Calculated properties

compound & space group & method & magnetic moment [μB per atom] & expt. \\
\hline
InSbS & Pnma & r²SCAN+rVV10 & 0.00 & - \\
Mo$_3$Si$_2$ & P4/mbm, tetragonal & r2SCAN & 0.00 & - \\
Bi$_4$Ti$_4$O$_{13}$Se & I$\bar{4}$, tetragonal & r²SCAN+rVV10 & 0.00 & - \\
Sc$_2$O$_3$ & Pna2$_1$, orthorhombic & r2SCAN & 0.00 & - \\
Y$_3$Au$_3$Bi$_4$ & I$\bar{4}$3d, cubic & r²SCAN+rVV10 & 0.00 & - \\
Nb3O & R-3c & r2SCAN & 0.00 & - \\
CrO$_2$ & Pnma, orthorhombic & r2SCAN & 0.67 & CrO2 (rutile, P42/mnm): saturation moment per atom 0.6667 μB (powder, 10 K, magnetometry) \\
CuHgZnAlTe$_4$ & I$\bar{4}$, tetragonal & r²SCAN+rVV10 & 0.00 & - \\
NaCu$_2$SiS$_2$F$_3$ & P2, monoclinic & HSE06 & 0.00 & - \\
Zr$_3$Rh$_2$IrIn$_3$ & P$\bar{6}$, hexagonal & LDA & 0.00 & - \\
NaCaB$_4$C$_4$ & I422, tetragonal & r2SCAN & 0.00 & - \\
Si$_2$P$_2$S & Cmc2$_1$, orthorhombic & r²SCAN+rVV10 & 0.00 & - \\